Tl2O3 (Ia-3): theory against experiment

Density
- calculated, r2SCAN+rVV10: 10.29 g/cm³
- calculated, DFT-r2SCAN: 10.18 g/cm³
- measured: 10.2 g/cm³

Lattice constant a
- calculated, DFT (LDA): 10.49 Å
- calculated, r2SCAN+D3: 10.57 Å
- calculated, revPBE+D3: 10.71 Å
- calculated, DFT-PBEsol: 10.6 Å
- calculated, r2SCAN+rVV10: 10.56 Å
- calculated, PBE0: 10.54 Å
- calculated, rVV10: 10.81 Å
- calculated, DFT-PBE: 10.76 Å
- calculated, rev-vdW-DF2: 10.7 Å
- calculated, DFT-r2SCAN: 10.61 Å
- calculated, optB88-vdW: 10.73 Å
- calculated, DFT-HSE06: 10.54 Å
- calculated, revTPSS: 10.66 Å
- calculated, B3LYP: 10.69 Å
- measured: 10.539 Å (powder, 295 K, X-ray diffraction)

Band gap
- calculated, DFT-PBE: 0.00 eV
- calculated, DFT-PBEsol: 0.00 eV
- calculated, mTASK, on the r2SCAN structure: 0.00 eV
- calculated, PBE0: 0.91 eV
- calculated, DFT-HSE06: 0.26 eV
- calculated, MS2: 0.00 eV
- calculated, DFT (LDA): 0.00 eV
- calculated, DFT-r2SCAN: 0.00 eV
- calculated, revPBE+D3: 0.00 eV
- calculated, r2SCAN with spin-orbit coupling, on the HSE06 structure: 0.00 eV
- calculated, BEEF-vdW: 0.00 eV
- calculated, r2SCAN+rVV10: 0.00 eV
- calculated, revTPSS: 0.00 eV
- calculated, PBEsol with ACBN0's U's, on the HSE06 structure: 1.04 eV
- measured: 1.6 eV (avicennite)